compound, symmetry, system, functional, remark, result, measured
Ca2ZnNSb, P4/mmm, -, HSE12, -, elastic constant C33 142.1 GPa; elastic constant C44 64.97 GPa; Poisson's ratio (Hill average) 0.204; longitudinal speed of sound in a polycrystal 5.493 km/s; transverse speed of sound in a polycrystal 3.350 km/s; elastic Debye temperature 405.4 K, -
VNb₂C₂, R3̄m, -, MACE-MPA-0 (machine-learned potential), -, shear modulus (Hill average) 117.9 GPa; Young's modulus (Hill average) 310.3 GPa; elastic constant C11 492.4 GPa; elastic constant C12 196.5 GPa; elastic constant C13 168.6 GPa; elastic constant C33 477.6 GPa, -
Zn₂CdHgS₃Se, Pm, -, PBEsol, -, volume 22.7 Å³/atom, -
Ag₄In, C2/m, -, TM, doubtful: it includes the strain energy of another functional's geometry, energy of formation -0.06 eV/atom, -
Sr₂Fe₂OS₂Cl₂, I4/mmm, +2% axial strain in the [001] direction, HSE06, -, net moment 0.89 μB/atom, -
Ca₃Sb₂S₄Te₂, R3̄m, biaxially strained by -0.75% in the (0001) plane, r2SCAN+D3(BJ), -, lowest optical phonon at the zone centre (negative if imaginary) 25.32 cm⁻¹, -
Lu₄S₄TeSe, C2/m, -, MGGAC, -, hole mass (harmonic mean over directions) 0.773 m_e, -
CoMoCu, P4/nmm, -, EAM (force field), -, bulk modulus 150 GPa, -
CoPtNiSi₃, R3m, -, HSE06, without LO-TO splitting, top optical phonon 398 cm-1, -
Ga₄B₂As₃Sb₃, P3m1, biaxially strained by +0.5% in the (0001) plane, r2SCAN, -, lattice constant a 4.014 Å; lattice constant c 19.66 Å; density 5.390 g/cm³; mean distance to the nearest neighbour 2.369 Å; shortest distance from As to its first shell of neighbours 2.064 Å; longest distance from As to its first shell of neighbours 2.434 Å, -
Ba₄TlIn₃Sb₄, Cm, -, PBEsol, -, bulk modulus 33 GPa, -
Zr₂CrMn₂Fe, C2/m, -, r2SCAN, doubtful, density of states within about 0.2 eV of the Fermi level 0.654 states/eV per atom; spin polarisation near the Fermi level 34.82 %; largest spin moment on one atom 3.059 μB, -
TaNb₂Te₆H₃, Cm, -, HSE06+D3(BJ), without LO-TO splitting, top optical phonon 1127 cm-1, -
NaSi, P3m1, -, r2SCAN+D4, -, volume 25.6 Å³/atom, "NaSi (C2/c): volume 24.23 Å³/atom (293 K, diffraction)"
Hf2Ti2C3, I4/mmm, -, r2SCAN, -, resistivity from phonons at 300 K (in the basal plane) 55.50 μΩ cm; resistivity from phonons at 300 K (along c) 42.69 μΩ cm; electron-phonon coupling constant λ 0.369; electrons' mean free path at 300 K 4.842 nm, -
Na₄Br₃F, Pm3̄m, -, r2SCAN, -, volume 23.7 Å³/atom, -